RuIrCu, (101) thin film, about 10 Å thick, with Rh for the outermost Cu by r²SCAN -> DOS near EF (about ±0.2 eV) 1.010 states/eV per atom
VRuGa (I4mm) by vdW-DF2 -> DOS near EF (about ±0.2 eV) 0.516 states/eV per atom, average Fermi velocity 3.254 10⁵ m/s
W₃MoS₈ (Pm), isolated sheet, 2 layers by HSEsol -> calculated min. direct gap 2.195 eV [experimental value: Mo0.25W0.75S2 (alloy, P63/mmc): band gap 2.27 eV (1 layer, 300 K, scanning tunnelling spectroscopy)]
NbS₂, isolated sheet by GGA-PBEsol -> work function Φ 5.39 eV
Ga₈Se₃S₅ (P1) by PBE0 -> calculated max. energy gap near EF 2.820 eV, calculated energy of the lowest unoccupied state relative to the highest occupied state 2.820 eV
W₂Mo₃S₉Se, isolated sheet by GGA-PBEsol (remark: doubtful) -> electron affinity 3.92 eV
CaBSi (P-6m2), (11-20) slab, 10.6 Å film by r2SCAN+rVV10 -> work function Φ 3.47 eV
Ti₅Al₁₁ (P4mm), neutral titanium vacancy (site 4 of 5), 32-atom cell, Ti-rich by optB88-vdW (remark: doubtful: it includes the strain energy of another functional's geometry) -> formation energy 1.68 eV